Calculated properties

| Formula | Symmetry | System | Theory | Remark | Result | measured |
|---|---|---|---|---|---|---|
| GeBiSbTe4 | R3m | - | rev-vdW-DF2 | - | calculated widest gap near the Fermi level 0.286 eV; calculated gap between filled and empty levels 0.286 eV | GeBiSbTe4 (trigonal, R-3m): band gap 0.2 eV |
| Ga2AsSb | P3m1 | (11-20) surface, 4.2 Å film | DFT (PBE) | - | electron affinity 3.7 eV | - |
| MnLiPO4 (100) surface | I-4 | 4.8 Å film | PET-OMat-S (machine-learned potential) | - | surface energy 0.4 J/m2 | - |
| intermetallic MnFe (110) surface | Pm-3m | 3.9 Å film | DFT (r2SCAN) | doubtful: it includes the strain energy of another functional's geometry | surface energy 2.0 J/m2 | - |
| intermetallic Co3Al4 (010) surface | Cm | 5.4 Å film | DFT (PBEsol) | - | surface energy 2.3 J/m2 | - |
| monoclinic GaTe | C2/m | sheet, 1 layer | SevenNet-l3i5+D3(BJ) (machine-learned potential) | - | cleavage energy 0.3 J/m2 | - |
| ordered In0.2Al0.8 | I4/mmm | neutral point defect In_{i}, 25-atom cell | DFT (PBE) | doubtful: the k-mesh, or the interpolation on it, may be too coarse | density of states within about 0.4 eV of the Fermi level 0.426 states/eV per atom | - |
| ordered Hf0.5Ti0.5N (110) surface | P4/mmm | 6.5 Å film | DFT (r2SCAN) | doubtful: it includes the strain energy of another functional's geometry | surface energy 1.5 J/m2 | - |
| WNbSi4 (tungsten niobium silicide) | I4_1/amd | (001) slab, 12.0 Å film | DFT (PBE) | doubtful: it includes the strain energy of another functional's geometry | surface energy 2.2 J/m2 | - |
| WGeSi | - | (110) slab, about 12 Å thick | rSCAN | - | work function 4.4 eV | - |
| TaCu3Se2S2 | Cmm2 | - | DFT (PBEsol) | - | calculated band gap 1.6 eV | - |
| Nb4V2C3 | C2/m | (110) surface, 6.0 Å film | MACE-MPA-0 (machine-learned potential) | - | surface energy 2.7 J/m2 | - |
| MgDy | Pm-3m | - | DFT (PBEsol) | - | lattice constant a 3.771 Å; density 5.785 g/cm³; mean distance to the nearest neighbour 3.266 Å; shortest distance between two atoms 3.266 Å | a = 3.786 Å (diffraction) |
| ScLaSi2O7 | C2 | point defect N_{O} (site 3 of 4), 4.76% N | DFT (r2SCAN) | - | net spin moment of the cell 1 μB; largest spin moment on one atom 0.573 μB | - |
| In4PAs2Sb | Cmmm | - | DFT (r2SCAN) | - | volume 24 Å³/atom | - |
| B20 NiSi (001) surface | P2_13 | 4.5 Å film | DFT (PBEsol) | - | surface energy 1.2 J/m2 | - |
| L12 Fe3Pd | Pm-3m | - | AM05 | - | magnetic moment 2.1 μB/atom | - |
| MoSiC2 | R3m | (11-20) surface, 9.3 Å film | MACE-MPA-0 (machine-learned potential) | - | surface energy 2.0 J/m2 | - |
| alpha-Ti | P63/mmc | (0001) surface, 20.9 Å film | MEAM (force field) | - | surface energy 2.1 J/m2 | Ti (P63/mmc): mean surface energy 1.7 J/m² |
| GaIn2P2Sb | P3m1 | neutral point defect Vac_{P} (next to 1 Ga and 3 In), 24-atom cell | PBE+D3(BJ) | doubtful: the moment doesn't fit the electron count, so bands are partly filled on this k-mesh | net spin moment of the cell 0.725 μB; largest spin moment on one atom 0.155 μB | - |
| CsCl-type RuTi | - | point defect W_{Ti}, 1 in 16 | DFT (PBEsol) | - | density of states within about 0.4 eV of the Fermi level 0.375 states/eV per atom | - |
| Lu4SO5 | C2 | - | DFT (PBEsol) | - | volume 15 Å³/atom | - |
| intermetallic Ni3Cu3Sn2 | Pmm2 | point defect Zn_{Cu} (site 2 of 2), 1 in 12 | DFT (r2SCAN) | - | density of states within about 0.4 eV of the Fermi level 0.504 states/eV per atom | - |
| Si3Ge2Sn (100) surface | Imm2 | 6.0 Å film, hydrogen-capped | DFT (PBEsol) | - | ionization potential 4.5 eV | - |